First-principles data

r2SCAN meta-GGA run on Cs2TaF4 (Fmmm) finished: energy of formation = -2.29 eV/atom
r²SCAN+SOC run on V2PdAuS4 (P-3m1) finished: density of states within about 0.2 eV of the Fermi level = 0.403 states/eV per atom
PET-OMat-S (machine-learned potential) run on Ba3In2As3P (C2), under 4 GPa (remark: without LO-TO splitting) finished: top optical phonon = 309 cm-1
r2SCAN meta-GGA run on AuNi2Sn (P4/mmm) finished: resistivity times mean free path, ρλ (in the basal plane) = 10.42 10⁻¹⁶ Ω m², resistivity times mean free path, ρλ (along c) = 16.63 10⁻¹⁶ Ω m²
r2SCAN meta-GGA run on In2B2PSb3 (R3m) finished: density = 5.637 g/cm³, mean distance to the nearest neighbour = 2.355 Å, lattice constant a = 4.023 Å, lattice constant c = 40.83 Å, mean distance from the B site to its 4 nearest neighbours = 2.351 Å
DFT (PBEsol) run on Rb3AuBr2 (Immm) finished: static permittivity = 5.6
r²SCAN+rVV10 run on Rb2ZnGeSe4 (I-42m), -2% equibiaxial strain in (100) finished: energy relative to the unstrained cell = 5.076 meV/atom, mean in-plane stress, positive in tension = -1.517 GPa
r2SCAN meta-GGA run on Bi4Se3O4 (Amm2), -2.4% biaxial strain in the (010) plane finished: volume = 19.3 Å³/atom
PET-OMat-S (machine-learned potential) run on SrCaCu2As2 (P-3m1) finished: volume = 21.4 Å³/atom
r2SCAN meta-GGA run on NbAu2 (Immm) finished: volume = 17.2 Å³/atom; vs lab value: NbAu2 (P6/mmm): volume 16.69 Å³/atom (diffraction)
TASK run on Ti2SnO6 (P-31m) finished: mean electron mass = 0.91 m_e
r²SCAN+rVV10 run on TiMo3 (Fm-3m) finished: computed band gap = 0.00 eV
r2SCAN meta-GGA run on Cu2GaSbSe4 (I-42m) finished: density = 5.428 g/cm³, mean distance to the nearest neighbour = 2.474 Å, lattice constant a = 5.888 Å, lattice constant c = 11.20 Å, mean distance from the Sb site to its 4 nearest neighbours = 2.794 Å
HSE06 hybrid DFT run on ScTaMo4 (F-43m) finished: volume = 17.2 Å³/atom
AM05 run on ZrTi3N4O2 (Amm2) (remark: doubtful) finished: mean electronic relative permittivity = 8.714, long-wavelength refractive index (mean over directions) = 2.952
HSE06 hybrid DFT run on VZn2Al (P4/mmm) finished: elastic constant C13 = 73.26 GPa, elastic constant C33 = 225.4 GPa, elastic constant C44 = 97.49 GPa, Poisson's ratio (Hill average) = 0.221, longitudinal speed of sound in a polycrystal = 6.228 km/s, transverse speed of sound in a polycrystal = 3.727 km/s